Simulation summary

compound & space group & case & expt. & method & remark & result \\
\hline
titanium tantalum vanadium nitride (Ti$_{2}$TaVN$_{2}$) & P4mm & -1.5% isotropic strain within the (100) plane & - & r2SCAN & - & volume 11.7 Å³/atom \\
IAtCl$_{2}$ & P$\bar{1}$ & at a pressure of 1 GPa & - & HSE06+D3 & - & lattice constant a 5.391 Å; lattice constant b 5.746 Å; lattice constant c 9.236 Å; density 4.947 g/cm³; mean distance to the nearest neighbour 2.557 Å; shortest distance from I to its first shell of neighbours 2.431 Å \\
HgNi$_2$Ta & P4/mmm, no. 123 & - & - & SevenNet-l3i5 (machine-learned potential) & - & elastic constant C44 31.92 GPa; Poisson's ratio (Hill average) 0.394; longitudinal speed of sound in a polycrystal 3.572 km/s; transverse speed of sound in a polycrystal 1.493 km/s; elastic Debye temperature 202.4 K \\
Ba4AsTe3 & Pm-3m & - & - & WC & - & density of states within about 0.2 eV of the Fermi level 0.592 states/eV per atom; shear modulus (Hill average) 16.05 GPa; Young's modulus (Hill average) 41.41 GPa; elastic constant C11 78.37 GPa; elastic constant C12 10.23 GPa; elastic constant C44 9.17 GPa \\
Bi4Se7S & Cm & -0.8% uniaxial strain along [010] & - & rev-vdW-DF2 & - & mean electron mass 0.22 m_e \\
zirconium orthogermanate & C2/m & - & - & evGW0@r²SCAN & - & calculated band gap 6.22 eV \\
GeSi$_{4}$C$_{2}$ & R3m & - & - & PET-OMAD-S (machine-learned potential) & - & bulk modulus 121 GPa \\
chalcopyrite-type CuPN$_{2}$ & - & - & - & r2SCAN & - & volume 9.5 Å³/atom \\
germanium(II) telluride & I4/mmm & - & - & LAK & - & density of states within about 0.2 eV of the Fermi level 0.245 states/eV per atom; mean Fermi velocity 7.747 10⁵ m/s \\
lead cadmium sulfide (Pb$_{3}$Cd$_{2}$S$_{5}$) & I4/mmm & +1.5% (100) biaxial strain, out-of-plane dimension fixed & - & HISS+SOC & - & calculated smallest direct gap 0.952 eV; hole mass (harmonic mean over directions) 0.231 m_e \\
B8 baria & - & -0.8% isotropic strain within the (11$\bar{2}$0) plane & unstrained BaO (rock-salt, Fm-3m): refractive index = 1.98 (at 589 nm) & LDA & - & onset of strong absorption (10 per μm) 3.618 eV; reflectance at 589 nm 16.19 %; refractive index at 589 nm 2.346; extinction coefficient at 589 nm 0.000; refractive index at 193 nm 2.263; extinction coefficient at 193 nm 1.416 \\
Hf$_{4}$C$_{3}$Se & Cmmm & - & - & rMS-RPBEl & - & volume 14.2 Å³/atom \\
Mg$_{2}$HgZnSeTe$_{3}$ & Pmm2 & - & - & HSE06 & - & volume 31.2 Å³/atom \\
Sr2AgAl & P21/m & - & - & BEEF-vdW & - & calculated band gap 0.00 eV \\
palladium bismuth selenide (Pd$_{3}$Bi$_{2}$Se$_{2}$) & C2/m & uniaxial [001] strain of -0.75% & - & vdW-DF & - & density of states within about 0.4 eV of the Fermi level 0.382 states/eV per atom; energy relative to the unstrained cell 0.187 meV/atom; uniaxial stress, positive in tension -0.312 GPa \\
TiSn$_{3}$S$_{6}$Se$_{2}$ & C2 & at a pressure of 0.5 GPa & - & HSE06 & - & calculated smallest direct gap 0.927 eV \\
V2MnRu3 & P4/mmm & - & - & PET-OMat-S (machine-learned potential) & not the ground state & energy of formation -0.18 eV/atom \\
diindium selenide & P$\bar{3}$m1 & - & - & WC & - & density of states within about 0.2 eV of the Fermi level 0.299 states/eV per atom; mean Fermi velocity 9.153 10⁵ m/s \\
W-Ru-Pt compound W$_{2}$RuPt & P4/mmm & - & - & PET-OMat-S (machine-learned potential) & - & bulk modulus 291 GPa \\
As$_{2}$S$_{2}$Se & R$\bar{3}$m & +1.5% isotropic strain within the (0001) plane & - & rev-vdW-DF2 & - & mean electron mass 0.16 m_e \\
rubidium gold tin germanide (Rb$_{2}$Au$_{6}$SnGe) & R3m & - & - & HSE06 & - & calculated smallest direct gap 0.296 eV \\
manganese tungsten oxide (Mn$_{3}$WO$_{6}$) & R$\bar{3}$ & uniaxial [11$\bar{2}$0] strain of -1% & unstrained Mn3WO6 (Ni3TeO6-type, R3): ordered moment = 4.4 μB (for Mn, 5 K, neutron powder diffraction) & PBEsol & not the ground state & largest spin moment on one atom 4.364 μB; energy relative to the unstrained cell 0.493 meV/atom; uniaxial stress, positive in tension -1.183 GPa \\
Cs$_{2}$PoI$_{6}$ & Fm$\bar{3}$m & +3% isotropic strain within the (110) plane & - & PET-MAD-S 1.6 (machine-learned potential) & - & energy relative to the unstrained cell 5.360 meV/atom; mean in-plane stress, positive in tension 0.551 GPa \\
magnesium copper fluoride (MgCu$_{2}$F$_{12}$) & P$\bar{4}$m2 & at a pressure of 1 GPa & - & optB88-vdW & - & calculated band gap 0.18 eV \\
Zr$_{3}$SnSe$_{6}$Te$_{2}$ & P1 & at a pressure of 3 GPa & - & r²SCAN+D3(BJ) & - & lattice constant a 6.612 Å; lattice constant b 7.622 Å; lattice constant c 7.535 Å; density 6.018 g/cm³; mean distance to the nearest neighbour 2.678 Å; shortest distance from Se to its first shell of neighbours 2.605 Å \\
Pd-Fe-Co compound Pd$_{2}$FeCo & Imm2 & - & - & HSE06 & - & net moment 1.53 μB/atom \\
barium osmium oxide (Ba$_{2}$Os$_{2}$O$_{7}$) & Fd$\bar{3}$m & - & - & PBEsol & - & density of states within about 0.4 eV of the Fermi level 0.706 states/eV per atom \\
zirconium niobium selenide (ZrNb$_{3}$Se$_{8}$) & R$\bar{3}$m & -1.2% isotropic strain within the (0001) plane & - & r²SCAN+rVV10 & - & volume 23.1 Å³/atom \\
Sc-Ir-Ni-Pt compound Sc$_{2}$IrNi$_{2}$Pt & C2/c & - & - & r2SCAN & - & density 10.87 g/cm³; mean distance to the nearest neighbour 2.587 Å; lattice constant a 9.129 Å; lattice constant b 5.019 Å; lattice constant c 8.435 Å; β of the conventional cell 109.9 ° \\
Mn-Ni compound MnNi$_{2}$ & Cmcm & - & - & PBEsol & not the ground state & lowest optical phonon at the zone centre (negative if imaginary) 129.9 cm⁻¹ \\
Cs$_{2}$RbTaOF$_{5}$ & I4mm & - & - & PBEsol & doubtful: a missing or small moment may come from starting with too little spin, or none & density of states within about 0.2 eV of the Fermi level 0.562 states/eV per atom \\
hafnium titanium iron antimonide (HfTiFe$_{3}$Sb$_{2}$) & R3m & - & - & r2SCAN & - & volume 15.4 Å³/atom \\